Calculations on a (100)-oriented surface of rutile-type O₂Si (8.5 Å thick film) with HSE06@PBE yield a calculated minimum direct band gap of 6.512 eV. Experimentally, bulk O2Si (P42/mnm) has an optical gap of 8.75 eV (single crystal, 290 K, optical absorption threshold).
Calculations on a two-dimensional crystal of In₂SSe (#164) (number of layers: 1) with HSEsol (remark: doubtful) yield an EA of 4.3 eV.
With LDA, we obtain for a neutral native Bi interstitial in CuAu-type BiNa (32-atom supercell) an electronic density of states near the Fermi level (within about 0.4 eV) of 0.380 states/eV per atom.
With RPBE, we obtain for CdCsSeTe₂Y (#63) a hole effective mass mh* harmonically averaged over directions of 0.440 m_e.
With PBE+D3(BJ), we obtain for an As-for-Te substitution (next to 3 Mo) in MoSe₃TeW (#156) (1/6 substitution) a substitution energy E_sub of 0.7 eV.
With PET-MAD-S 1.6 (machine-learned potential), we obtain for Ge₃N₈Si₃ (#166) a mean atomic volume of 9 A^3/atom.
Calculations on HfO₄Ti (#88) with HSEsol (remark: doubtful: it includes the strain energy of another functional's geometry) yield an excess enthalpy over a mechanical mixture of P42/nmc HfO₂ and P42/nmc TiO₂ of -62.89 meV atom⁻¹.
With PET-OMAD-S (machine-learned potential), we obtain for Tl2AlInSe4 (I-42m) a ΔEf of -0.6 eV/atom.
With r2SCAN, we obtain for a (010)-oriented surface of As₂GaIn₂Sb (#8) (6.4 Å thick film) a surface energy per unit area of 0.6 J m-2.
Calculations on a P-for-C substitution in CGeSi₂ (#156) (1/9 substitution) with rVV10 yield an electronic density of states near the Fermi level (within about 0.4 eV) of 0.234 states/eV per atom.
Calculations on Li3Bi (Immm) with vdW-DF2 yield a mean atomic volume of 20 A^3/atom.
Calculations on a (010)-oriented surface of C₂Ge₃Si₄Sn (#8) (5.5 Å thick film) with r2SCAN yield a WF of 5.0 eV.
With PBE, we obtain for the (110) surface of VN (F-43m) (7.7 Å film) a WF of 4.6 eV. In the lab, VN (Fm-3m) shows a work function of 3.56 eV.
Calculations on ClHOTi (#25) with PBEsol yield an a-axis length of 2.964 Å, a b-axis length of 2.987 Å and a lattice parameter c of 5.431 Å.
Calculations on a (110)-oriented surface of GeSiTi (#22) (4.3 Å thick film) with PBE yield a mean NN distance of 2.517 Å, a distance between the top and bottom atomic planes of the slab of 3.291 Å and a shortest interatomic distance d_min of 2.503 Å.
With PBEsol, we obtain for a C-for-B substitution in AlBMo MAB phase (1/10 substitution) an electronic density of states near the Fermi level (within about 0.4 eV) of 0.245 states/eV per atom.
Calculations on a neutral vacancy on the C sublattice (site 1 of 2) in C₃GePb₄ (#115) (relative to the pure elements, supercell of 32 atoms) with PBEsol yield a formation enthalpy of -3.2 eV.
With LDA, we obtain for a (101̄0)-oriented surface of Hf₂CH (#166) (3.8 Å thick film) (remark: doubtful: it includes the strain energy of another functional's geometry) a surface energy per unit area of 2.9 J m-2.
Calculations on a Pb-for-Ga substitution in Cu₂GaInSe₄ (#82) (1/4 substitution) with PBE yield a calculated energy of the lowest unoccupied state relative to the highest occupied state of 0.000 eV.
With PBE, we obtain for a neutral Zn-on-Cd antisite (site 2 of 2) in Mg2CdZnO4 (P3m1) (48-atom cell) an average outward displacement of the defect's nearest neighbors of -0.191 Å and a displacement d_max of the most displaced host atom of 0.223 Å.
Calculations on a (001)-oriented surface of rutile O₂Sn (#136) (9.7 Å thick film) with r2SCAN+rVV10 (remark: doubtful: it includes the strain energy of another functional's geometry) yield a surface energy per unit area of 2.4 J m-2.
With HSE06, we obtain for a two-dimensional crystal of tetradymite-type Sb₂SeTe₂ (2L) a calculated band-gap energy of 0.6 eV. When bulk Sb2SeTe2 (R-3m) is measured, the band gap is 0.34 eV (296 K, optical transmission).
Calculations on a (010) surface slab of Hg₂Te₃Zn (approx. thickness: 13 Å, orientation: {110} (parent cubic basis)) with r2SCAN+D3(BJ)-ATM yield an ionization potential of 5.0 eV.
Calculations on a sheet of Sn3S2Se4 (C2/m) (1 layer) with r2SCAN (remark: doubtful: it includes the strain energy of another functional's geometry) yield a ΔEf of -0.4 eV/atom.